Computed values

ordered Ta0.25Nb0.75 (space group P4/nmm) | vdW-DF3-opt1 | average volume per atom 17.6 Å³ per atom
AsLiZn (space group P6_3mc) | PET-OMAD-S (machine-learned potential) | K_0 60 GPa
Hf2MoNi2VZr2 (space group I4mm) | PET-OMat-S (machine-learned potential) | average volume per atom 17.4 Å³ per atom
AgAlCu2O4 (space group I-42m) | DFT-PBEsol (remark: without LO-TO splitting) | highest phonon wavenumber at q = 0 (without LO–TO splitting) 670 cm^-1
ordered Cs0.5Rb0.5AgS (space group P4mm) | vdW-DF2 (remark: doubtful) | directional harmonic mean hole mass ⟨1/m_h*⟩⁻¹ 0.995 m_e
CsF6Os (space group R-3) | r²SCANh | average volume per atom 17.8 Å³ per atom
Hf3Ru2Pt (space group P4/mmm) | DFT-r2SCAN | lowest optical-branch frequency at the BZ center (negative for an imaginary mode) 57.48 cm^-1
S3Sr2Y (space group P-3m1) | DFT-PBEsol | elastic tensor component C33 113.6 GPa | elastic tensor component C44 58.18 GPa | isotropically averaged Drude plasma energy 3.305 eV | Drude plasma frequency for light polarized in the basal plane 3.873 eV | Drude ħω_p (c-axis component) 1.662 eV | direction-averaged ρλ 29.91 10⁻¹⁶ Ω m²
ordered Pb2CdSe1.5S1.5 (space group C2) | TASK | conduction-band effective mass 0.25 m_e
Ag2LuGaSe4 (space group I-4) | DFT-HSE06 | computed energy gap 2.18 eV
FeAuF6 (space group R-3), -1.6% biaxial strain in the (10-10) plane | DFT-r2SCAN | average volume per atom 13.4 Å³ per atom
B2PtRh (space group I-4m2), at 4.5 GPa | PBEsol+DMFT | computed energy gap 0.00 eV
NbSnTa (space group I4mm) | SOGGA | formation energy from the elements -0.18 eV per atom
AgAu2CuIn (space group P3m1) | DFT-PBEsol | density of states N(E) averaged over approximately E_F ± 0.2 eV 0.301 states/eV per atom
MnGa (space group Pm-3m) | HISS | average volume per atom 17.0 Å³ per atom
ordered Sn0.25Si0.75 (space group P3m1), (0001) plane strained biaxially by +0.75% | DFT-r2SCAN | lattice constant a 4.056 Å | c 6.672 Å | ρ 3.546 g/cc | mean nearest-neighbour (NN) spacing 2.429 Å | shortest bond length from Sn to its first coordination sphere 2.538 Å | maximum distance from Sn to its first-shell neighbors 2.609 Å
beta-NaFeO2-type GeN2Zn, [100] axis strained uniaxially by -2% | DFT-PBEsol (remark: without LO-TO splitting) | highest phonon wavenumber at q = 0 (without LO–TO splitting) 767 cm^-1; vs observed: unstrained GeN2Zn (Pna21): highest zone-centre phonon = 785.9 cm⁻¹ (single crystal, polarized micro-Raman)
CaO4Se (space group I-4) | MACE-MPA-0 (machine-learned potential) (remark: doubtful: it relaxed to a cell whose proportions differ from the given one's by over 8%) | K_0 12 GPa
Ir3LiTi2 (space group P4/mmm) | LAK (remark: doubtful: it includes the strain energy of another functional's geometry) | formation energy from the elements -0.90 eV per atom
Ir2Ti3W (space group P4/mmm) | DFT (LDA) (remark: doubtful: it includes the strain energy of another functional's geometry) | formation energy from the elements -0.64 eV per atom
ordered Sn0.7Si0.3 (space group R3m) | DFT-r2SCAN | K_0 52 GPa
ordered NaTaSe0.5S1.5 (space group P3m1) | PET-OMat-S (machine-learned potential) | lowest optical-branch frequency at the BZ center (negative for an imaginary mode) 38.31 cm^-1
Gd2O7Si2 (space group C2/m), under biaxial strain of +1.5% in the (100) plane, other dimensions fixed | DFT-PBEsol | computed energy gap 3.32 eV
InPt3 (space group Cmmm) | rev-vdW-DF2 | density of states N(E) averaged over approximately E_F ± 0.2 eV 0.553 states/eV per atom | Fermi-surface average of v_F 4.198 10⁵ m/s